Simulation summary

Compound, Space group, System, Functional, Remark, Result, measured
CO2, P3121, "Ge substituting for C, 1 in 9", DFT-PBEsol, -, calculated largest energy gap near the Fermi level 5.238 eV; calculated HOMO-LUMO energy gap ΔEHL 5.238 eV, -
Pb2ZrGeO6, #107, -, mBJ, -, calculated largest energy gap near the Fermi level 3.664 eV; calculated HOMO-LUMO energy gap ΔEHL 3.664 eV, -
MgScAlO4, R3m, "neutral Al-on-Sc antisite, 28-atom cell", HSEsol, -, calculated largest energy gap near the Fermi level 5.216 eV; calculated HOMO-LUMO energy gap ΔEHL 5.216 eV, -
barium gallium tantalum oxide Ba2GaTaO6, #225, -, DFT-PBEsol, -, calculated largest energy gap near the Fermi level 3.942 eV; calculated HOMO-LUMO energy gap ΔEHL 3.942 eV, -
HfSiC2, #160, "neutral H interstitial defect (H(i)), 28 atoms/cell", rSCAN, -, calculated largest energy gap near the Fermi level 1.540 eV; calculated HOMO-LUMO energy gap ΔEHL 0.000 eV, -
lithium oxide Li2O, #166, "N incorporated on the O sublattice (NO), 12.5% N-doped, under +2% (111) epitaxial strain", DFT-r2SCAN, -, calculated largest energy gap near the Fermi level 4.049 eV; calculated HOMO-LUMO energy gap ΔEHL 0.000 eV, undoped Li2O (Fm-3m): band gap 8.0 eV
gallium aluminum arsenide Ga5AlAs6, #146, -, DFT-PBEsol, -, calculated largest energy gap near the Fermi level 0.558 eV; calculated HOMO-LUMO energy gap ΔEHL 0.558 eV, -
tantalum oxide Ta2O5, #55, -, HSEsol, -, calculated largest energy gap near the Fermi level 4.405 eV; calculated HOMO-LUMO energy gap ΔEHL 4.405 eV, Ta2O5 (phase not stated): band gap 3.9 eV
Cd4S3Se, P3m1, -, PBE+D4, -, calculated largest energy gap near the Fermi level 0.785 eV; calculated HOMO-LUMO energy gap ΔEHL 0.785 eV, -
Hf3Ge3N8, #146, "S incorporated on the N sublattice (SN) (next to 3 Ge), 1 of 16 replaced", r²SCAN+rVV10, -, calculated largest energy gap near the Fermi level 1.698 eV; calculated HOMO-LUMO energy gap ΔEHL 0.000 eV, -
potassium lithium telluride KLiTe, #129, "ε_biaxial = -1%, strain plane (001)", DFT-PBE, -, calculated largest energy gap near the Fermi level 2.448 eV; calculated HOMO-LUMO energy gap ΔEHL 2.448 eV, -
B6C3SeS2, -, sheet, DFT-HSE06, -, calculated largest energy gap near the Fermi level 2.148 eV; calculated HOMO-LUMO energy gap ΔEHL 2.148 eV, -
tungsten molybdenum telluride WMoTe4, #187, "Se incorporated on the Te sublattice (SeTe) (next to 3 Mo), 1 of 16 replaced", PBE0, -, calculated largest energy gap near the Fermi level 1.876 eV; calculated HOMO-LUMO energy gap ΔEHL 1.876 eV, -
Ge4SnSiN8, R3m, -, HSEsol, -, calculated largest energy gap near the Fermi level 2.699 eV; calculated HOMO-LUMO energy gap ΔEHL 2.699 eV, -
ZrSe2, P21/c, "Nb substituting for Zr, 25% Nb", DFT-r2SCAN, -, calculated largest energy gap near the Fermi level 0.204 eV; calculated HOMO-LUMO energy gap ΔEHL 0.204 eV, "undoped ZrSe2 (1T, P-3m1): band gap 1.2 eV"
Mo4S5Se3, P3m1, "neutral S vacancy (site 4 of 5), 36-atom cell", GFN1-xTB (tight binding), doubtful: it relaxed to a cell whose proportions differ from the given one's by over 8%, calculated largest energy gap near the Fermi level 0.456 eV; calculated HOMO-LUMO energy gap ΔEHL 0.456 eV, -
Ge2SiN4, #122, -, r²SCAN0, -, calculated largest energy gap near the Fermi level 5.280 eV; calculated HOMO-LUMO energy gap ΔEHL 5.280 eV, -
SnSi3O8, Cmmm, "N substituting for O (next to 2 Si and 1 Sn), 6.25% N", PBE+D3, -, calculated largest energy gap near the Fermi level 2.605 eV; calculated HOMO-LUMO energy gap ΔEHL 0.745 eV, -
Sn2Si3Ge5, #8, "Sb incorporated on the Si sublattice (SbSi) (site 1 of 2), 1 of 9 replaced", mBJ, -, calculated largest energy gap near the Fermi level 0.678 eV; calculated HOMO-LUMO energy gap ΔEHL 0.000 eV, -
Mg7ZnO8, Cmmm, -, DFT-PBE, -, calculated largest energy gap near the Fermi level 3.580 eV; calculated HOMO-LUMO energy gap ΔEHL 3.580 eV, -
wurtzite MgO, -, "neutral O vacancy (VO), 48 atoms/cell", HSE03, -, calculated largest energy gap near the Fermi level 2.877 eV; calculated HOMO-LUMO energy gap ΔEHL 2.877 eV, undoped MgO (Fm-3m): band gap 7.8 eV (direct)
aluminum nitride AlN, -, "neutral Li interstitial defect (Li(i)), 36 atoms/cell", DFT-PBE, -, calculated largest energy gap near the Fermi level 4.125 eV; calculated HOMO-LUMO energy gap ΔEHL 0.000 eV, "undoped AlN (wurtzite, P63mc): band gap 6.23 eV (direct)"
Ba3Hf2SnO9, P4/mmm, "N substituting for O (site 2 of 4), 11.1% N", PBE0, -, calculated largest energy gap near the Fermi level 2.553 eV; calculated HOMO-LUMO energy gap ΔEHL 0.000 eV; net magnetic moment of the simulation cell (spin only) 1 Bohr magnetons; maximum spin magnetic moment on a single atom 0.609 Bohr magnetons, -
molybdenum tungsten sulfide MoWS4, #187, -, B3LYP, -, calculated largest energy gap near the Fermi level 1.875 eV; calculated HOMO-LUMO energy gap ΔEHL 1.875 eV, "MoWS4 (alloy, P63/mmc): band gap 1.4 eV (photoluminescence at ambient conditions)"
hafnium zirconium oxide HfZrO4, #115, "N incorporated on the O sublattice (NO) (10-fold site), 12.5% N-doped", HSE06@PBE, doubtful, calculated largest energy gap near the Fermi level 1.859 eV, -
Hg3Al2S6, R3, "Sn substituting for Al (site 1 of 2), 1 in 6", DFT-HSE06, -, calculated largest energy gap near the Fermi level 0.806 eV; calculated HOMO-LUMO energy gap ΔEHL 0.698 eV; net magnetic moment of the simulation cell (spin only) 1 Bohr magnetons; maximum spin magnetic moment on a single atom 0.193 Bohr magnetons, -
Bi2Sb2Se3Te3, #8, "neutral Se vacancy (VSe) (site 2 of 3), 30 atoms/cell", r²SCAN+D3(BJ), -, calculated largest energy gap near the Fermi level 0.381 eV; calculated HOMO-LUMO energy gap ΔEHL 0.381 eV, -
lanthanum oxide La2O3, #191, "neutral O vacancy (VO), 30 atoms/cell", DFT-PBE, "doubtful: the moment doesn't fit the electron count, so bands are partly filled on this k-mesh", calculated largest energy gap near the Fermi level 1.532 eV; calculated HOMO-LUMO energy gap ΔEHL 0.000 eV, undoped La2O3 (P-3m1): band gap 5.7 eV
In2Al2P3Bi, #6, "neutral Bi-on-In antisite (BiIn) (next to 1 Bi and 3 P), 32 atoms/cell", HSE06@PBE, -, calculated largest energy gap near the Fermi level 0.648 eV; calculated HOMO-LUMO energy gap ΔEHL 0.648 eV, -
cesium calcium chloride CsCaCl3, #65, "Y incorporated on the Ca sublattice (YCa), ε_biaxial = -1.5%, strain plane (110) in the ordered-cell basis, Y doping level 25%", DFT-r2SCAN, -, calculated largest energy gap near the Fermi level 5.593 eV; calculated HOMO-LUMO energy gap ΔEHL 0.000 eV, -
yttrium scandium indium nitride YScInN3, #156, "neutral Y-on-In antisite (YIn), 24 atoms/cell", DFT-HSE06, -, calculated largest energy gap near the Fermi level 1.994 eV; calculated HOMO-LUMO energy gap ΔEHL 1.994 eV, -
Mg2Si, Fm-3m, -, DFT-PBE, -, calculated largest energy gap near the Fermi level 0.208 eV; calculated HOMO-LUMO energy gap ΔEHL 0.208 eV, "band gap 0.77 eV (antifluorite, 0 K)"